Computed values

At the r²SCAN+rVV10 level, TiAgCu2 (Pmm2) shows a DOS within ~0.2 eV of EF of 0.469 states/eV per atom.
At the PET-MAD-S 1.6 (machine-learned potential) level, monoclinic RuPd₃Ge₄ (Pm) (under biaxial strain of +2% in the (001) plane) shows a mean atomic volume of 16.1 Å3/atom.
According to PET-OMat-S (machine-learned potential), orthorhombic BaCd₂Pd (Cmcm) (remark: without LO-TO splitting) has a top zone-centre optical mode of 132 cm-1.
At the DFT (PBEsol) level, CsCdCO3F (P-6m2) shows a CBM effective mass of 0.38 m_0.
According to WC, orthorhombic Mg₃YTe₄ (Cmmm) (under biaxial strain of +2% in the (001) plane) has a DOS within ~0.2 eV of EF of 0.377 states/eV per atom.
According to r²SCAN+rVV10, monoclinic SnBiTe₃ (P2₁/m) (remark: doubtful) has a DOS within ~0.2 eV of EF of 0.498 states/eV per atom.
According to r2SCAN meta-GGA, rhombohedral BaPb₃ (R3̄m) (under biaxial strain of +1.6% in the (0001) plane) has a DOS within ~0.4 eV of EF of 0.481 states/eV per atom, an E(ε) − E(0) of 2.896 meV per atom and a mean biaxial stress (tension positive) of 0.927 GPa.
According to PET-OMat-S (machine-learned potential), trigonal Ta₃TiC₂Si₂ (P3m1) has an arithmetic mean of the Voigt and Reuss shear moduli of 113.7 GPa, an E_VRH of 287.7 GPa, an elastic constant C11 of 305.2 GPa, an elastic constant C12 of 129.7 GPa, an elastic constant C13 of 153.3 GPa and an elastic constant C33 of 365.7 GPa.
At the r2SCAN meta-GGA level, orthorhombic TiMoIr₂Co₄ (Amm2) shows a crystal density of 12.81 g/cc, an average distance from each atom to its closest neighbor of 2.523 angstrom, a cell parameter a of 4.181 angstrom, a b-axis length of 5.281 angstrom, a length of lattice vector c of 8.971 angstrom and an average Ti-site bond length (12 nearest neighbors) of 2.614 angstrom.
At the r2SCAN meta-GGA level, β-Y₂NCl₃ shows a computed band-gap energy of 2.37 eV.
According to vdW-DF2, C20H14N4 (P-1) (at 1.5 GPa) has a computed band-gap energy of 1.85 eV.
According to HSE06 hybrid DFT, Nb8Fe (Fmmm) (at 4 GPa) has a mean atomic volume of 16.6 Å3/atom.
At the PBEsol+DMFT level, trigonal TaW₄MoAs₆ (P3m1) (under uniaxial strain of +1.6% in the [0001] direction) shows a computed band-gap energy of 0.00 eV.
According to LDA (VWN), bcc Ar (remark: doubtful) has a hole effective mass (harmonic mean over directions) of 3.430 m_0.
According to HSE06 hybrid DFT, trigonal ZnS (P3m1) has a mean atomic volume of 20.0 Å3/atom. Experiment gives ZnS (8-layer polytype, P63mc) a volume of 19.71 Å³/atom (diffraction).
According to r2SCAN meta-GGA, monoclinic Fe₂Co₂Al₇ (C2/m) has a computed band-gap energy of 0.00 eV.